Crystal	Symmetry	System	Method	Remark	Result	observed
FeB-type TiSi	#62	(100) face, 12.9 Å film	WC	-	calculated band gap 0.00 eV	bulk TiSi (Pnma): band gap = 0 eV (metallic, no gap)
2H-SiC	#186	(10-10) face, 10.7 Å film, hydrogen-capped	rSCAN	-	ionization potential 5.17 eV	-
triclinic CaCd3C4O12	#2	-	MACE-MPA-0 (machine-learned potential)	doubtful: the cell and its end members may not have kept one structure	energy of mixing from CaCO3 and CdCO3 in the Pnma structure 1.851 meV/atom	-
monoclinic GeSi5N8	#6	N-site O (site 8 of 8), 1 in 16	LDA	doubtful: it includes the strain energy of another functional's geometry	substitution energy 1.11 eV	-
hexagonal Ni2SbAs	#187	(11-20) face, 7.5 Å film	LDA	-	work function 4.90 eV	-
BiSbTe3	-	freestanding sheet	PBE	-	calculated band gap 0.81 eV	-
TiSnTe2Se2	-	freestanding sheet	PBEsol	doubtful: the cell's symmetry or starting geometry may have kept it from a lower structure	density of states within about 0.4 eV of the Fermi level 0.384 states/eV per atom	-
rhombohedral BiFeO3	#161	Bi-site Zr, 1 in 6	PBEsol	doubtful	net spin moment of the cell 0.115 μB; largest spin moment on one atom 3.603 μB	-
tetragonal ThGa2	#141	under +1.6% of biaxial strain in the (001) plane	PBEsol	-	lattice constant a 4.278 Å; lattice constant c 14.43 Å	unstrained ThGa2 (I41/amd): a = 4.237, c = 14.67 Å (diffraction)
orthorhombic CsAlBr4	#62	(001) face, 15.4 Å film	WC	-	ionization potential 6.76 eV	-
trigonal PdNiSi	#157	Si-site Ge (next to 6 Ni and 3 Pd), 1 in 9	PBEsol	-	density of states within about 0.4 eV of the Fermi level 0.279 states/eV per atom	-
Si3CGe2	P3m1	-	AM05	-	density of states within about 0.2 eV of the Fermi level 0.129 states/eV per atom	-
trigonal W2SeTe3	#156	neutral W self-interstitial, 24-atom cell, from the pure elements	rev-vdW-DF2	-	formation energy 4.05 eV	-
GeSiO3	R-3	sheet, 2 layers	LDA	-	ionization potential 5.67 eV	-
triclinic ZrSnGe2O8	#2	-	PBE0	doubtful: it includes the strain energy of another functional's geometry	energy of mixing from SnGeO4 and ZrGeO4 in the P21/c structure -4.481 meV/atom	-
zinc-blende CdS	F-43m	(110) surface, 6.2 Å film	r2SCAN	-	surface energy 0.50 J/m²	-
zinc-blende GaN	F-43m	(110) surface, 9.5 Å film	PW91	doubtful: it includes the strain energy of another functional's geometry	surface energy 1.77 J/m²	-
NaCl	-	(110) slab, about 8 Å thick, with Li for the outermost Na	HSE06@PBE	-	calculated smallest direct gap 5.828 eV	-
beta-Si3N4	#176	-	PBEsol	-	volume 10.5 Å³ per atom	volume = 10.39 Å³/atom (200 K, diffraction)
trigonal MgZn2O3	#156	neutral O-site vacancy (next to 4 Zn), under +0.75% of biaxial strain in the (0001) plane ({111} on the underlying cubic axes), 24-atom cell, from the pure elements	PBE+D3(BJ)	doubtful: it includes the strain energy of another functional's geometry	formation energy 4.30 eV	-
ThRu2B2	Fddd	-	r2SCAN	-	lattice constant a 6.525 Å; lattice constant b 9.021 Å; lattice constant c 10.10 Å; density 10.19 g/cm³; mean distance to the nearest neighbour 2.240 Å; shortest distance between two atoms 2.082 Å	-
cubic Li2O	#225	(111) face, 10.6 Å film	r2SCAN	doubtful: it includes the strain energy of another functional's geometry	surface energy 0.63 J/m²	-
monoclinic LuScSi2O7	#5	neutral Si-site vacancy, 33-atom cell	PBEsol	-	mean outward shift of the defect site's first shell of neighbours 0.142 Å; largest shift of a host atom 0.620 Å	-
rhombohedral GeTe	-	Ge-site Al, 1 in 16	PBE	doubtful: it includes the strain energy of another functional's geometry	substitution energy 0.00 eV	-
tetragonal Zn2HgSeTe2	#119	Hg-site Li, 1 in 5	PBE+D3(BJ)	-	calculated widest gap near the Fermi level 0.468 eV; calculated gap between filled and empty levels 0.000 eV	-
orthorhombic HfZrN	#31	(100) face, 8.1 Å film	PBEsol	-	density of states within about 0.2 eV of the Fermi level 0.795 states/eV per atom	-
tetragonal IrPdGe	#129	-	PBE	-	lowest optical phonon at the zone centre (negative if imaginary) 38.18 cm⁻¹	-
orthorhombic MgSiO3 perovskite	-	(001) face, 7.1 Å film	LDA	-	mean distance to the nearest neighbour 1.798 Å; distance between the film's outermost nuclei 6.428 Å; shortest distance between two atoms 1.653 Å	-
MnP-type IrSi	#62	(100) face, 11.1 Å film	PET-MAD-S 1.6 (machine-learned potential)	-	surface energy 2.63 J/m²	-
PdNiGe2	Pmn21	(100) surface, 7.0 Å film	PBEsol	-	surface energy 1.50 J/m²	-
trigonal Cd6S3Se2Te	#156	neutral Cd-site vacancy (site 1 of 6), 36-atom cell, from the pure elements	MACE-MPA-0 (machine-learned potential)	-	formation energy 2.74 eV	-
GeSiAs2O	Cc	-	AM05	-	mean electron effective mass 0.34 electron masses	-